DFT results

With r²SCAN, we obtain for LiDyF4 (space group I41/a) an average volume per atom of 11.9 Å3/atom.
In the lab, ReLi2O3 (R3c) shows a volume of 8.79 Å³/atom (diffraction). Calculations on monoclinic ReLi2O3 (space group C2/m) with r²SCAN yield an average volume per atom of 8.6 Å3/atom.
With r2SCAN+U, we obtain for MnFe4F15 (space group C2/c) an average volume per atom of 12.6 Å3/atom.
Calculations on trigonal CdCaLi4O4 (space group P-3m1) with r2SCAN+rVV10 yield an average volume per atom of 10.2 Å3/atom.
With r2SCAN+U+rVV10, we obtain for trigonal NbMnI6 (space group P-31m) an average volume per atom of 36.8 Å3/atom.
With r²SCAN, we obtain for tetragonal Mo5GeB2H (space group I4/mcm) an average volume per atom of 11.7 Å3/atom.
In the lab, SnBaGe3O9 (P-6c2) shows a volume of 15.04 Å³/atom (diffraction). With r2SCAN+rVV10, we obtain for hexagonal SnBaGe3O9 (space group P-6c2) an average volume per atom of 15.1 Å3/atom.
Calculations on monoclinic Y7Te8I5 (space group Cm) with r2SCAN+D4 yield an average volume per atom of 38.0 Å3/atom.
Calculations on LiW2BO8 (space group Pc) with r²SCAN yield an average volume per atom of 11.9 Å3/atom.
In the lab, CrCsBr3 (P63mc) shows a volume of 32.44 Å³/atom (diffraction). With r2SCAN+U+rVV10, we obtain for monoclinic CrCsBr3 (space group C2/c) an average volume per atom of 31.6 Å3/atom.
Calculations on monoclinic ScBe2F7 (space group C2/c) with PBE0 yield an average volume per atom of 16.7 Å3/atom.
With r²SCAN, we obtain for rhombohedral ScNa2RbF6 (space group R3c) an average volume per atom of 14.8 Å3/atom.
Calculations on triclinic SnZnCu2SeS3 (space group P1) with HSE06 yield an average volume per atom of 21.0 Å3/atom.
With GGA-PBE, we obtain for rhombohedral Co11Zr2 (space group R-3m) an average volume per atom of 12.7 Å3/atom.
Calculations on Au2TeSe (space group Cm) with r2SCAN+D4 yield an average volume per atom of 25.4 Å3/atom.
With r²SCAN, we obtain for orthorhombic OsScSr2O6 (space group Cmc21) an average volume per atom of 12.8 Å3/atom.
With r²SCAN, we obtain for trigonal VNbCP (space group P-3m1) an average volume per atom of 12.4 Å3/atom.
With r²SCAN, we obtain for orthorhombic YBa2F7 (space group Immm) an average volume per atom of 15.6 Å3/atom.
Calculations on monoclinic AlLaKF7 (space group C2/m) with r2SCANh yield an average volume per atom of 13.8 Å3/atom.
Calculations on orthorhombic Ni4HfSi (space group Cmmm) with r²SCAN yield an average volume per atom of 12.4 Å3/atom.
With GGA-PBE, we obtain for orthorhombic CsB2F7 (space group Fmm2) an average volume per atom of 17.7 Å3/atom.
Calculations on orthorhombic RbCsSe (space group Pnma) with GGA-PBE yield an average volume per atom of 48.0 Å3/atom.
Calculations on orthorhombic Ir4NiLa (space group Cmmm) with r²SCAN yield an average volume per atom of 17.0 Å3/atom.
With HSE06, we obtain for KAu3S2 (space group P-3m1) an average volume per atom of 29.6 Å3/atom.